Formula & Symmetry & System & Method & Remark & Result & experimental value \\
\hline
KF & Fm-3m & - & PBEsol & - & bulk modulus B0 34 GPa & bulk modulus 32.3 GPa (single crystal, from single-crystal elastic constants) \\
tetragonal Ca2ZnAs2 & I4/mmm & - & PBEsol+D3(BJ) & - & formation energy per atom -0.77 eV per atom & - \\
zinc-blende ZnS & - & - & r2SCAN+D3(BJ) & - & mean atomic volume 19.3 Å3/atom & volume 19.84 Å³/atom (diffraction) \\
zinc-blende CdTe & F-43m & -2% uniaxial strain along [111] & PBEsol & - & frequency of the lowest Γ-point optical mode (negative values denote imaginary frequencies) 143.4 cm^-1; κph(300 K) perpendicular to the c axis 6.016 W/mK; lattice thermal conductivity in the c direction at room temperature 6.134 W/mK & unstrained CdTe (F-43m): thermal conductivity 7.5 W/(m K) (300 K); unstrained CdTe (sphalerite, F-43m): thermal conductivity 5.85 W/(m K) (300 K) \\
monoclinic B4PN3 & Cm & - & PBE & - & harmonic average of the effective mass of holes over crystal directions 0.349 m_0 & - \\
tetragonal ordered Ga0.5Al0.5N & P4/mmm & - & GLLB-SC & - & calculated smallest direct gap 3.440 eV & - \\
CrB-type NiB & - & (100) in-plane biaxial strain of -1.6% & PBEsol & - & distance from boron to the furthest atom in its first coordination sphere 1.763 Å; (100) out-of-plane strain 1.912 % & - \\
trigonal SrAs2O6 & P-31m & - & PBEsol & - & volumetric mass density 4.894 g/cm3; ⟨dNN⟩ 1.927 Å; unit-cell parameter a 4.902 Å; cell length c 5.437 Å; average distance from the Sr site to its 6 nearest neighbors 2.510 Å & a = 4.85, c = 5.41 Å (PbSb2O6 type) \\
A15 Ta3Sb & - & - & PBEsol & - & mean atomic volume 18.0 Å3/atom & volume 18.24 Å³/atom (diffraction) \\
rock-salt CaTe & - & - & LDA & - & mean atomic volume 30.1 Å3/atom & volume 31.93 Å³/atom (diffraction) \\
AlB2-type ScB2 & P6/mmm & +0.8% biaxial strain in the (10-10) plane & CHGNet 0.3.0 (machine-learned potential) & - & total energy per atom referenced to zero strain 1.269 meV/atom; mean in-plane normal stress in the tension-positive convention 2.741 GPa & - \\
vacancy-ordered double perovskite Rb2PdBr6 & Fm-3m & - & PBEsol & - & Voigt–Reuss–Hill shear modulus 7.09 GPa; Hill-averaged Young's modulus 18.24 GPa; stiffness matrix element C11 20.82 GPa; stiffness matrix element C12 10.88 GPa; stiffness matrix element C44 9.00 GPa & - \\
L12 NbRh3 & - & - & LDA & - & formation energy per atom -0.56 eV per atom & - \\
tetragonal ordered Sc0.5Al0.5N & P-4m2 & (100)-plane biaxial strain: +1.5%, cell clamped out of plane & HSEsol & - & calculated smallest direct gap 4.170 eV & - \\
cubic BAs & - & uniaxially strained by +2.4% along [111] & HSE06@PBE & - & calculated energy band gap 1.75 eV & unstrained BAs (zincblende, F-43m): band gap 1.82 eV \\
rock-salt CaSe & Fm-3m & uniaxially strained by +0.75% along [001] & PBE & doubtful & conduction-band effective mass 0.40 m_0 & - \\
hexagonal Li3P & P63/mmc & (11-20) in-plane biaxial strain of +1.5% & PET-OMat-S (machine-learned potential) & - & total energy per atom referenced to zero strain 2.032 meV/atom; mean in-plane normal stress in the tension-positive convention 1.434 GPa & - \\
cubic LaZn & Pm-3m & at 4 gigapascals & PBEsol & - & mean atomic volume 23.5 Å3/atom & LaZn (Pm-3m) at ambient pressure: volume 26.37 Å³/atom (diffraction) \\
KZnP & P63/mmc & - & PBEsol & - & mean atomic volume 23.7 Å3/atom & volume 24.48 Å³/atom (diffraction) \\
brucite MgH2O2 & - & uniaxial strain ∥ [11-20]: +1%, transverse dimensions constant & PBE+D3(BJ) & - & ⟨dNN⟩ 1.192 Å & - \\
chalcopyrite AgAlS2 & - & - & PBEsol & - & bulk modulus B0 75 GPa & - \\
rock-salt BaS & Fm-3m & (111) in-plane biaxial strain of -1.5% & PBE & - & harmonic average of the effective mass of holes over crystal directions 0.536 m_0; total energy per atom referenced to zero strain 3.574 meV/atom; mean in-plane normal stress in the tension-positive convention -1.138 GPa & - \\
hexagonal Pd2CuIn & P-6m2 & - & r2SCAN & - & electronic DOS in a window of about ±0.2 eV centered on the Fermi energy 0.374 states/eV per atom; mean Fermi speed 6.968 10⁵ m/s; ħω_p (directional average) 5.741 eV; in-plane Drude plasma frequency 5.678 eV; intraband plasma frequency ωp (E ∥ c) 5.867 eV; (ρλ)_avg over directions 11.42 10⁻¹⁶ Ω m² & - \\
tetragonal RuSe2 & P42/mnm & - & PBE & - & formation energy per atom -0.14 eV per atom & RuSe2 (Pa-3): formation enthalpy -175.3 kJ/mol (298 K) \\